Calculated properties

Ag2SnSTe2 (space group Cmc21) by DFT (PBEsol) (remark: without LO-TO splitting) → top optical phonon 273 cm⁻¹
γ-GaSe (space group R3m), Al substituting for Se (site 2 of 2), 1 in 14 by rev-vdW-DF2 → substitution energy 3.14 eV
Ba3Pd2Ag7 (space group C2/m), neutral missing Pd atom, 36 atoms/cell by DFT (PBEsol) → mean outward shift of the defect site's first shell of neighbours -0.018 Å, largest shift of a host atom 0.101 Å
HfZrSn2S8 (space group I-4m2) by r2SCAN+D3(BJ)-ATM → energy of formation -1.04 eV per atom
CaCoRuP2 (space group F222) by SOGGA11 → density of states within about 0.4 eV of the Fermi level 0.496 states/eV per atom
Hf3PtCu2Zn3 (space group P-62m), (10-10) surface, 17.7 Å film by GAM → density of states within about 0.2 eV of the Fermi level 0.993 states/eV per atom
Sb5Se5S2 (space group C2/m), (100) slab, 13.1-Å-thick slab by DFT (PBEsol) → density of states within about 0.2 eV of the Fermi level 0.215 states/eV per atom
Heusler NbNi2Ga (space group Fm-3m), (110) slab, 4.2-Å-thick slab by vdW-DF-cx → calculated band gap 0.00 eV [observed: bulk NbNi2Ga (Fm-3m): band gap 0 eV (a metal, no gap)]